DFT results

PbGe4 (R-3m, no. 166) was studied in PET-OMAD-S (machine-learned potential) (remark: without LO-TO splitting), where its top zone-centre optical mode equals 282 cm-1.

ZrGe4SiN8 (I-4, no. 82) was studied in PBEsol (remark: without LO-TO splitting), where its top zone-centre optical mode equals 868 cm-1.

Mg4Hg2SeTe5 (Cm) was studied in MACE-MPA-0 (machine-learned potential) (remark: without LO-TO splitting), where its top zone-centre optical mode equals 265 cm-1.

Within SevenNet-l3i5 (machine-learned potential), TiFe2AlO6 (P4/mmm, no. 123) (remark: without LO-TO splitting) is found to have a top zone-centre optical mode of 727 cm-1.

PdFe (Pm-3m, no. 221) was studied in EAM (force field) (remark: not the ground state; without LO-TO splitting), where its top zone-centre optical mode equals 226 cm-1.

Within LDA, antiperovskite Co3CuN (remark: doubtful; without LO-TO splitting) is found to have a top zone-centre optical mode of 601 cm-1.

Within PBEsol, Y4Pd2ZnGa (R-3m) (remark: without LO-TO splitting) is found to have a top zone-centre optical mode of 169 cm-1.

Within PET-MAD-S 1.6 (machine-learned potential), Rb2Zn2PAs (P3m1, no. 156) (remark: without LO-TO splitting) is found to have a top zone-centre optical mode of 279 cm-1.

VCu3 (Pmmn, no. 59) was studied in PBEsol (remark: without LO-TO splitting), where its top zone-centre optical mode equals 284 cm-1.

RuCu5 (P4/mmm, no. 123) was studied in PBEsol (remark: without LO-TO splitting), where its top zone-centre optical mode equals 259 cm-1.

Si20H46N2O2Zn2 (P-1) was studied in SevenNet-l3i5+D3(BJ) (machine-learned potential) (remark: doubtful: it relaxed to a cell whose proportions differ from the given one's by over 8%; without LO-TO splitting), where its top zone-centre optical mode equals 2263 cm-1.

Within BEEF-vdW, Mg2AlNbO6 (Fm-3m, no. 225) (remark: without LO-TO splitting) is found to have a top zone-centre optical mode of 924 cm-1.

CO2 (carbon dioxide) (P4_2/mnm, no. 136) (at 1 GPa) was studied in LDA (remark: without LO-TO splitting), where its top zone-centre optical mode equals 2386 cm-1. Experiment gives CO2 (alpha-CO2 (cubic), Pa-3) a highest zone-centre phonon of 2344 cm⁻¹ (film, 65 K, infrared transmission spectroscopy).

Mg2MnAs2O8 (P-1) was studied in PET-OMat-S (machine-learned potential) (remark: without LO-TO splitting), where its top zone-centre optical mode equals 826 cm-1.

RbKBrI (P4/mmm) (-1.6% biaxial strain in the (110) plane) was studied in PBEsol (remark: without LO-TO splitting), where its top zone-centre optical mode equals 128 cm-1.

Within PBEsol, TaWNb2Si4As4 (I4mm, no. 107) (remark: without LO-TO splitting) is found to have a top zone-centre optical mode of 489 cm-1.

Within PBEsol, YTiAu6 (Pmm2, no. 25) (remark: without LO-TO splitting) is found to have a top zone-centre optical mode of 199 cm-1.

ZnHg2Te3 (Cmc21) was studied in PET-MAD-S 1.6+D3(BJ) (machine-learned potential) (remark: without LO-TO splitting), where its top zone-centre optical mode equals 183 cm-1.

Sc4CSb2 (I4/mmm, no. 139) was studied in PBEsol (remark: without LO-TO splitting), where its top zone-centre optical mode equals 568 cm-1.

Within SevenNet-0 (machine-learned potential), AsInPbCl6 (P312, no. 149) (remark: without LO-TO splitting) is found to have a top zone-centre optical mode of 230 cm-1.

Within PBEsol, Pd5Li2Sb (I4/mmm, no. 139) (remark: without LO-TO splitting) is found to have a top zone-centre optical mode of 440 cm-1.

AuInGeSe4 (I-4, no. 82) was studied in WC (remark: without LO-TO splitting), where its top zone-centre optical mode equals 264 cm-1.

YInGaN3 (Imm2, no. 44) was studied in PET-OMat-S (machine-learned potential) (remark: without LO-TO splitting), where its top zone-centre optical mode equals 546 cm-1.

Within PBEsol, AlB2-type TaB2 (P6/mmm) (remark: without LO-TO splitting) is found to have a top zone-centre optical mode of 825 cm-1.